Simulation summary

Task: estimate the PBE+U result for F11GdTi2 in Ibam, No. 72.
Answer: total magnetic moment per atom 0.50 μ_B/atom

Q: What does PW91+U give for a nanosheet of I2Ni?
A: The total magnetic moment per atom is 0.67 μ_B/atom.

Task: estimate the LDA+U result for InMnO3 in P63/mmc (spins ferromagnetic).
Answer: total magnetic moment per atom 0.80 μ_B/atom

Q: What does r²SCAN give for Pb2FeTaO6 in P4/mmm (+2.4% biaxial strain in the (001) plane) (remark: not the ground state)?
A: The total magnetic moment per atom is 0.50 μ_B/atom.

Task: estimate the GGA-PBE result for LuNiSn in Pnma, No. 62.
Answer: total magnetic moment per atom 0.00 μ_B/atom

Task: estimate the rSCAN result for B4CoFeNi2 in Pmm2, No. 25.
Answer: total magnetic moment per atom 0.23 μ_B/atom

Task: estimate the r²SCAN result for B4LuMn3O12 in R32, No. 155.
Answer: total magnetic moment per atom 0.60 μ_B/atom

Task: estimate the GGA-PBE result for ordered Ta0.75Nb0.25Co2 in R3m, No. 160 (spins alternating (11-20) planes).
Answer: total magnetic moment per atom 0.00 μ_B/atom

Q: What does GGA-PBE give for Cd2CuMn in P4/mmm, No. 123 (+2.4% biaxial strain in the (001) plane)?
A: The total magnetic moment per atom is 0.95 μ_B/atom.

Task: estimate the GGA-PBE result for Fe6Ni5Pt in P4/mmm, No. 123 (+1.6% uniaxial strain along [110], other dimensions held).
Answer: total magnetic moment per atom 1.66 μ_B/atom

Q: What does r²SCAN give for CrF6Li3 in P-4n2, No. 118?
A: The total magnetic moment per atom is 0.30 μ_B/atom.

Q: What does HSEsol give for Sr2NiMoO6 in Fm-3m?
A: The total magnetic moment per atom is 0.20 μ_B/atom.

Task: estimate the PBE+D3(BJ) result for VSnSe4 in P3m1.
Answer: total magnetic moment per atom 0.18 μ_B/atom

Q: What does revTPSS give for Fe2Mn in C2/m, No. 12?
A: The total magnetic moment per atom is 0.00 μ_B/atom.

Task: estimate the PBE+U result for MnO in R-3m, No. 166.
Answer: total magnetic moment per atom 0.00 μ_B/atom

Task: estimate the GGA-PBE result for BiNi in P63/mmc (on the lattice of BiPd).
Answer: total magnetic moment per atom 0.00 μ_B/atom

Q: What does r²SCAN+rVV10 give for NdO3V in Pm-3m, No. 221 (at 4.5 GPa)?
A: The total magnetic moment per atom is 1.00 μ_B/atom.

Q: What does optB88-vdW give for cubic perovskite CoO3Sr in Pm-3m, No. 221 (-2.4% biaxial strain in the (001) plane)?
A: The total magnetic moment per atom is 0.51 μ_B/atom.
In the lab, unstrained CoO3Sr (cubic perovskite, Pm-3m) shows a saturation moment per atom of 0.5 μB.

Q: What does rev-vdW-DF2 give for Br2MnN2V in P-6m2, No. 187 (-0.75% biaxial strain in the (0001) plane)?
A: The total magnetic moment per atom is 0.89 μ_B/atom.

Q: What does PBE+U give for Cs2Fe2Li4O5 in P21/c, No. 14?
A: The total magnetic moment per atom is 0.00 μ_B/atom.

Q: What does GGA-PBE give for CaCu5-type Co5La (+2% biaxial strain in the (0001) plane)?
A: The total magnetic moment per atom is 1.16 μ_B/atom.
Experiment gives unstrained Co5La (P6/mmm) a saturation moment per atom of 1.21 μB.

Task: estimate the GGA-PBEsol result for antiperovskite Fe3NZn.
Answer: total magnetic moment per atom 0.90 μ_B/atom
In the lab, it shows a saturation moment per atom of 0.9576 μB (5 K, magnetometry).

Task: estimate the GGA-PBEsol result for Co3Fe4Pd in Im-3m, No. 229.
Answer: total magnetic moment per atom 2.14 μ_B/atom

Task: estimate the GGA-PBEsol result for Co6Pd in C2/m (-3% biaxial strain in the (100) plane).
Answer: total magnetic moment per atom 1.44 μ_B/atom